Benchmark for Mg3Al2Si3O12 (Ia-3d)

### Lattice constant a
| source | value | notes |
|---|---|---|
| expt. | 11.459 Å | pyrope, synthetic end member |
| expt. | 11.457 Å | diffraction |
| expt. | 11.454 Å | pyrope (garnet), 296 K, X-ray diffraction |
| PBE0 | 11.45 Å | calculated |
| AM05 | 11.49 Å | calculated |
| vdW-DF2 | 11.67 Å | calculated |
| HSE06 hybrid DFT | 11.44 Å | calculated |
| optB88-vdW | 11.52 Å | calculated |
| r2SCAN meta-GGA | 11.44 Å | calculated |
| r2SCAN+D4 | 11.42 Å | calculated |
| DFT (PBEsol) | 11.47 Å | calculated |
| rev-vdW-DF2 | 11.51 Å | calculated |
| DFT-LDA | 11.35 Å | calculated |
| DFT (PBE) | 11.57 Å | calculated |
| vdW-DF-cx | 11.5 Å | calculated |
| r2SCAN+rVV10 | 11.42 Å | calculated |
| LAK | 11.47 Å | calculated |

### Volume
| source | value | notes |
|---|---|---|
| expt. | 9.39 Å³/atom | 293 K, diffraction |
| expt. | 9.39 Å³/atom | diffraction |
| expt. | 9.36 Å³/atom | 30 K, diffraction |
| MS2 | 9.34 Å³/atom | calculated |
| HSE06 hybrid DFT | 9.37 Å³/atom | calculated |
| DFT-LDA | 9.14 Å³/atom | calculated |
| revTPSS | 9.49 Å³/atom | calculated |
| vdW-DF2 | 9.94 Å³/atom | calculated |
| HSEsol | 9.2 Å³/atom | calculated |
| PBE+D3 | 9.46 Å³/atom | calculated |
| RPBE | 9.94 Å³/atom | calculated |
| r2SCANh | 9.31 Å³/atom | calculated |
| PBE0 | 9.37 Å³/atom | calculated |
| DFT (PBE) | 9.68 Å³/atom | calculated |
| BLYP | 9.87 Å³/atom | calculated |
| r2SCAN meta-GGA | 9.38 Å³/atom | calculated |
| revPBE | 9.88 Å³/atom | calculated |

### C44
| source | value | notes |
|---|---|---|
| expt. | 91.6 GPa | pyrope, garnet, single crystal, 298 K |
| expt. | 92 GPa | pyrope, single crystal, 298 K, adiabatic |
| expt. | 90 GPa | pyrope, garnet, single crystal, 298 K |
| DFT (PBE) | 80.7 GPa | calculated |
| BEEF-vdW | 89.9 GPa | calculated |
| vdW-DF-cx | 88.7 GPa | calculated |
| optB86b-vdW | 87.5 GPa | calculated |
| rVV10 | 82.3 GPa | calculated |
| HSE06 hybrid DFT | 88.8 GPa | calculated |
| B3LYP | 77.3 GPa | calculated |
| r2SCAN meta-GGA | 93 GPa | calculated |
| BLYP | 68.2 GPa | calculated |
| MS2 | 90.3 GPa | calculated |
| DFT (PBEsol) | 87.2 GPa | calculated |
| DFT-LDA | 91.1 GPa | calculated |
| PBE0 | 89.5 GPa | calculated |
| r2SCAN+D4 | 95.1 GPa | calculated |